Within HSE06, PbCd₃Se₂Te₂ [Cm] (on the lattice of PbGe3Se2Te2) is found to have a calculated energy band gap of 0.0 eV.

Within r2SCAN+D3(BJ), Sn₄HfS₄Se₆ [P3m1] is found to have an average electron effective mass of 0.45 mₑ.

Au₄Cd₂Sn₃BiSb₂ [I4̄2m] was studied in MACE-MPA-0 (machine-learned potential), where its bulk modulus B0 equals 62 GPa.

BaSr2O3 [Immm] was studied in PBEsol (remark: doubtful: two programs disagree under PBEsol), where its total (electronic + ionic) dielectric constant equals 34.

MoN₂ [P6̄m2] was studied in PET-MAD-S 1.6 (machine-learned potential), where its cell volume per atom equals 9 A^3/atom.

Within r2SCAN, W₂CSi [Pmc2₁] (on the lattice of Ti2CSi) is found to have a calculated energy band gap of 0.0 eV.

Within LDA, CuAu-ordered GaAlAs₂ [P4̄m2] (at 8 GPa) is found to have a cell volume per atom of 21 A^3/atom.

Within r2SCAN+SOC, HgMg₃Te₂Se₂ [Amm2] (remark: doubtful: it includes the strain energy of another functional's geometry) is found to have an E_f of -1.0 eV/atom.

ZrTeHCl [R3m] was studied in DD-RSH-CAM, where its calculated lowest direct bandgap equals 2.616 eV.

InAl₂PAs₂ [I4̄m2] was studied in r2SCAN, where its cell volume per atom equals 24 A^3/atom.

Ca₄Bi₆O₁₃ [Amm2] was studied in r2SCAN, where its cell volume per atom equals 16 A^3/atom.

Cs₂Li₂PtO₄ [C2/m] was studied in PBEsol, where its ΘD (elastic) equals 301.9 K.

Within HISS+SOC, NbSbP2O10 [P4mm] is found to have a calculated lowest direct bandgap of 4.442 eV.

Sr₂GeSe₄ [P2₁/m] was studied in HSE06, where its calculated energy band gap equals 2.3 eV. Experiment gives Sr2GeSe4 (Ama2) a band gap of 2.0 eV (optical).

Within r2SCAN-L, Ta₃VCo₂ [Fmm2] is found to have a near-Fermi-level density of states (DOS, window half-width ≈ 0.4 eV) of 1.029 states/eV per atom.

MgGeO₃ [Pmma] was studied in rev-vdW-DF2, where its hole effective mass (harmonic mean over directions) equals 2.708 mₑ, its modulus of rigidity (Hill average) equals 37.95 GPa, its E_Hill equals 95.77 GPa, its νH equals 0.262 and its polycrystalline longitudinal sound velocity equals 5.294 km/s. In the lab, MgGeO3 (ilmenite structure, R-3) shows a longitudinal speed of sound of 7.97 km/s (polycrystal).

Within r2SCAN+SOC, WPd₃ [I4/mmm] is found to have a cell volume per atom of 15 A^3/atom.

Within PET-OMat-S (machine-learned potential), Zr3FeZn2 [P4/mmm] is found to have a C44 of 20.43 GPa, a νH of 0.392, a polycrystalline longitudinal sound velocity of 4.519 km/s, a transverse acoustic velocity vT in polycrystalline form of 1.904 km/s and a ΘD (elastic) of 245.5 K.

Within PBEsol, Ca₂Ag₈ZnHg [P6̄m2] is found to have a cell volume per atom of 20 A^3/atom.

BaSrZnMoO6 [F-43m] was studied in PBEsol (remark: without LO-TO splitting), where its ω_max(Γ) equals 802 1/cm.

ZnCdSi2P3As [P1] was studied in r2SCAN, where its one-third of the trace of the high-frequency dielectric tensor equals 10.01 and its directionally averaged long-wavelength refractive index equals 3.164.

AlGa₄P₄Sb [R3m] was studied in r2SCAN-L (remark: doubtful: it includes the strain energy of another functional's geometry), where its E_f equals -0.4 eV/atom.

Within OFR2, InAlN₂ [P3m1] is found to have a cell volume per atom of 13 A^3/atom.

tialite (Al₂TiO₅) was studied in r2SCAN, where its lowest optical-branch frequency at the BZ center (negative for an imaginary mode) equals 166.7 1/cm, its isotropic average of the lattice thermal conductivity tensor at 300 K equals 12.87 W m-1 K-1 and its lattice thermal conductivity (κxx + κyy + κzz)/3 at 300 K with one isotope per element equals 12.90 W m-1 K-1. As measured, it has a thermal conductivity of 2 W/(m K) (tialite, ceramic, sintered at 1500 C, density only 2.9-3.0 g/cm3).